{"compound": "hcp Ga", "space_group": "P63/mmc", "method": "r2SCAN+D3(BJ)", "calculated band gap Eg [eV]": 0.00, "experiment": "Ga (Cmce): band gap 0 eV (a metal, no gap)"}
{"compound": "K2MnCl4Br2", "space_group": "I4/mmm", "system": "+2.4% uniaxial strain along [001]", "method": "GW (G₀W₀@r2SCAN)", "calculated band gap Eg [eV]": 2.82}
{"compound": "AgCu2La8", "space_group": "C2/m", "system": "biaxial ε∥ = -0.8%, (010) plane", "method": "PET-OMat-S (machine-learned potential)", "strain-induced change in total energy [meV atom⁻¹]": 0.670, "mean biaxial stress (tension positive) [GPa]": -0.431}
{"compound": "Co4PtW", "space_group": "F-43m", "method": "TM", "remark": "doubtful", "ΔHf [eV per atom]": -0.02}
{"compound": "Au3Mg4", "space_group": "I4/mmm", "system": "+3.6% biaxial strain in the (110) plane, other dimensions held", "method": "r²SCAN", "mean nearest-neighbor separation [angstrom]": 2.787, "distance from gold to the closest atom in its first coordination shell [angstrom]": 2.703, "longest Au–X distance (X = first-shell neighbor) [angstrom]": 3.599}
{"compound": "HAlSeO5", "space_group": "C2/c", "system": "on the lattice of HAlSO5", "method": "HSE", "calculated band gap Eg [eV]": 5.60}
{"compound": "C4H10N2O4", "space_group": "Pccn", "system": "-1% biaxial strain in the (010) plane", "method": "HSE06+D3(BJ)", "calculated band gap Eg [eV]": 7.03}
{"compound": "Cd3MgSTe3", "space_group": "R3m", "method": "PBEsol+D3(BJ)+SOC", "remark": "doubtful: it includes the strain energy of another functional's geometry", "ΔHf [eV per atom]": -0.43}
{"compound": "Al3AsInSb3", "space_group": "P3m1", "method": "PET-OMat-S (machine-learned potential)", "elastic stiffness coefficient c44 [GPa]": 22.36, "VRH Poisson's ratio": 0.269, "Vickers hardness (empirical model) [GPa]": 3.987, "polycrystalline longitudinal elastic wave velocity vl [km s⁻¹]": 4.359, "transverse acoustic velocity vT in polycrystalline form [km s⁻¹]": 2.452, "Debye temperature from elastic wave velocities [K]": 261.2}
{"compound": "GeOTi3", "space_group": "Pm-3m", "method": "r²SCAN", "density of states within about 0.2 eV of the Fermi energy [states/eV per atom]": 0.705, "degree of spin polarisation around EF [%]": -18.69, "largest local magnetic moment (spin contribution) [μ_B]": 0.785}
{"compound": "cubic Laves phase HfMo2", "method": "GGA-PBEsol", "cell volume per atom [Å³ per atom]": 17.5, "experiment": "volume 17.93 Å³/atom (diffraction)"}
{"compound": "Co2Pt5Zr", "space_group": "I4/mmm", "system": "magnetic ordering: ferromagnetic", "method": "GGA-PBEsol", "lattice constant a [angstrom]": 3.912, "unit-cell edge length c [angstrom]": 15.17, "crystal density [g/cc]": 16.95, "mean nearest-neighbor separation [angstrom]": 2.636}
{"compound": "F12MnSnTl4", "space_group": "R-3m", "method": "r²SCAN", "hole effective mass mh* harmonically averaged over directions [mₑ]": 2.144, "largest local magnetic moment (spin contribution) [μ_B]": 2.767}
{"compound": "Au2In2S3Te", "space_group": "C2", "method": "SG4", "Debye temperature from elastic wave velocities [K]": 159.7}
{"compound": "ordered InSb0.2As0.8", "space_group": "I4/mmm", "method": "GGA-PBEsol", "cell volume per atom [Å³ per atom]": 23.6}
{"compound": "Ge2S2SeTe", "space_group": "Pm", "system": "biaxial ε∥ = +1%, (100) plane", "method": "HSE06+D3(BJ)", "density of states within about 0.2 eV of the Fermi energy [states/eV per atom]": 0.202}